GFN1-xTB (tight binding) predicts that InAl2P2As in P3m1, no. 156 has a bulk elastic modulus of 66 GPa.
DFT-HSE06 predicts that the Ba-Pt-Cu compound BaPtCu4 in P-6m2, no. 187 has a density of states N(E) averaged over approximately E_F ± 0.2 eV of 0.265 states/eV per atom.
DFT-PBEsol predicts that Ta3RuVN5 (tantalum ruthenium vanadium nitride) in P3m1, no. 156 has a calculated band gap E_g of 0.0 eV.
MACE-MPA-0 (machine-learned potential) gives MgOsO4 (magnesium osmium oxide) in P2/c, no. 13 a ΔE_f of -1.7 eV atom⁻¹.
r2SCAN+rVV10 gives PbTe (lead telluride) in P63/mmc, no. 194 an atomic volume of 42 Å^3/atom. As measured, PbTe (Fm-3m) has a volume of 33.60 Å³/atom (diffraction).
DFT-r2SCAN predicts that Zr2CdN (zirconium cadmium nitride) in Cmcm, no. 63 has a ΔE_f of -1.1 eV atom⁻¹.
DFT-PBEsol gives Bi2TaNbO8 (bismuth tantalum niobium oxide) in C2, no. 5 a longitudinal sound speed in the polycrystalline material of 5.123 km/s, a transverse acoustic velocity v_T in polycrystalline form of 2.624 km/s and an elastic Debye temperature θ_D of 372.0 K.
DFT-r2SCAN predicts that the W-Nb-Mo compound W4Nb3Mo in Cm, no. 8 (-0.75% biaxial strain in the (001) plane) has a lowest Γ-point phonon frequency excluding acoustic modes (imaginary reported as negative) of 147.0 cm-1.
MACE-MPA-0+D3(BJ) (machine-learned potential) predicts that Ba3P2O2Se6 in P-3m1, no. 164 (remark: without LO-TO splitting) has a highest optical phonon frequency at Γ of 1012 cm-1.
DFT-r2SCAN gives the V-Mn compound VMn2 in C2/m, no. 12 (on the lattice of VMo2) (remark: doubtful) a lowest Γ-point phonon frequency excluding acoustic modes (imaginary reported as negative) of 100.1 cm-1.
v2-sregTM gives the Rh-Au-Al compound Rh2AuAl in P4/mmm, no. 123 a calculated band gap E_g of 0.0 eV.
PET-OMat-S (machine-learned potential) predicts that Cd5Sn3Se8 (cadmium tin selenide) in R-3m, no. 166 (+3% biaxial strain in the (0001) plane) has an atomic volume of 26 Å^3/atom.
DFT-HSE06 gives the Mn-Ni-Zn compound MnNi2Zn4 in R-3m, no. 166 a magnetization M of 0.8 μB per atom.
PET-OMat-S (machine-learned potential) predicts that chalcopyrite ZnSnP2 in I-42d (+3% uniaxial strain along [110], other dimensions held) has an energy difference ΔE with respect to the unstrained lattice of 7.682 meV per atom and a σ (uniaxial, tension positive) of 3.421 GPa.
N12 predicts that La2CoCuC in P4/mmm has a ΔE_f of -0.2 eV atom⁻¹.
vdW-DF3-opt2 gives Ga3AlN4 (gallium aluminum nitride) in P3m1, no. 156 (+2.4% biaxial strain in the (0001) plane) an energy difference ΔE with respect to the unstrained lattice of 16.17 meV per atom and a half-trace of the in-plane stress tensor (compression negative) of 9.288 GPa.
MS-PBEl predicts that BAl4As4Sb in I-4m2, no. 119 has a directional harmonic mean hole mass ⟨1/m_h*⟩⁻¹ of 0.383 m0.
HSE06+D3 predicts that C5N4 in R3c, no. 161 (at 1.5 GPa) has a volume change of -11.93 %.
DFT-r2SCAN predicts that Sr3V2O8 (strontium vanadium oxide) in R-3m, no. 166 (+3% biaxial strain in the (10-10) plane) has a lowest Γ-point phonon frequency excluding acoustic modes (imaginary reported as negative) of -78.38 cm-1, a mean high-frequency relative permittivity of 3.534 and a n_∞ (orientational average) of 1.880.
DFT-r2SCAN gives Cs2VI3F in Immm, no. 71 (+2% uniaxial strain along [010]) a magnetization M of 0.4 μB per atom.
DFT-PBEsol predicts that hexagonal diamond Si in P63/mmc (+0.5% uniaxial strain along [0001]) has an energy difference ΔE with respect to the unstrained lattice of 0.290 meV per atom and a σ (uniaxial, tension positive) of 0.990 GPa.
GFN1-xTB (tight binding) predicts that Ti3SeS in Cmcm, no. 63 has a density of states N(E) averaged over approximately E_F ± 0.2 eV of 2.484 states/eV per atom.
DFT-HSE06 gives Cd2HgSeTe2 in Cm, no. 8 a calculated E_g (direct) of 0.838 eV.
PET-MAD-S 1.6 (machine-learned potential) gives antiperovskite Ti3AlC an atomic volume of 14 Å^3/atom.